Formula	Symmetry	Case	Method	Result	experiment
Hf1 O8 Si1 Zr2	No. 111	-	r2SCAN meta-GGA	lowest optical phonon at the zone centre (negative if imaginary) 99.34 cm⁻¹; mean electronic relative permittivity 4.584; long-wavelength refractive index (mean over directions) 2.141; birefringence (extraordinary less ordinary index) -0.008	-
Cs3Ag3As2	R-3m	-	HSE06 hybrid DFT	theoretical smallest direct gap 2.101 eV	-
Au1 Cl3 K4	No. 221	-	r2SCAN meta-GGA	volume 32.7 Å³/atom	-
Cu1 Ta1 Zn2	No. 99	-	DFT (PBEsol)	bulk modulus 146 GPa	-
Co1 Ni1 Sc3 Zn1	No. 139	-	HSE06 hybrid DFT	theoretical band gap 0.00 eV	-
Bi1 Li1 Sr1	No. 194	-	SCAN	formation energy -0.92 eV/atom	-
C2 Ge1 Mo4 Si1	No. 187	-	HSE06 hybrid DFT	density of states within about 0.2 eV of the Fermi level 0.449 states/eV per atom; shear modulus (Hill average) 83.56 GPa; Young's modulus (Hill average) 225.1 GPa; elastic constant C11 339.3 GPa; elastic constant C12 174.2 GPa; elastic constant C13 208.1 GPa	-
B1 zirconium nitride	-	+3% biaxial strain parallel to (111)	r2SCAN+D3(BJ)	resistivity times mean free path, ρλ (in the basal plane) 7.106 10⁻¹⁶ Ω m²; resistivity times mean free path, ρλ (along c) 6.972 10⁻¹⁶ Ω m²; energy relative to the unstrained cell 28.80 meV/atom; mean in-plane stress, positive in tension 12.94 GPa	-
rutile-type ZrO2	P42/mnm	at 2 GPa	r2SCAN meta-GGA	lattice constant a 4.851 Å; lattice constant c 3.254 Å; density 5.343 g/cm³; mean distance to the nearest neighbour 2.097 Å; shortest distance from O to its first shell of neighbours 2.097 Å; longest distance from O to its first shell of neighbours 2.104 Å	ZrO2 (phase not stated) at ambient pressure: density 6.1 g/cm³ (ceramic, hot isostatically pressed)
Pt3 Ru1 Sr8	No. 221	-	MACE-MPA-0 (machine-learned potential)	volume 34.1 Å³/atom	-
Ag3 Au1 Sn2	No. 164	-	HISS	density of states within about 0.2 eV of the Fermi level 0.266 states/eV per atom	-
B1 lead selenide	-	+1.5% [110]/[001] shear strain	M11	theoretical band gap 4.71 eV	unstrained PbSe (Fm-3m): band gap 0.28 eV (300 K, direct)
Ag2 Ge1 S2 Te2 Zn1	No. 42	in the Ag₂ZnSnS₂Te₂ lattice	HSE06 hybrid DFT	theoretical band gap 0.15 eV	-
Cu2 Hf1 Se3	No. 12	-	r2SCAN meta-GGA	volume 20.9 Å³/atom	-
Cu1 Hg2 In1 S4	No. 8	-	MACE-MPA-0 (machine-learned potential)	lowest optical phonon at the zone centre (negative if imaginary) 27.17 cm⁻¹	-
CuAu-ordered CuInS2	P-4m2	-	PET-OMAD-S (machine-learned potential)	formation energy -0.51 eV/atom	CuInS2 (I-42d): formation enthalpy -222 kJ/mol (give or take 0.034, from 902 to 1,110 K, by Knudsen-cell mass spectrometry)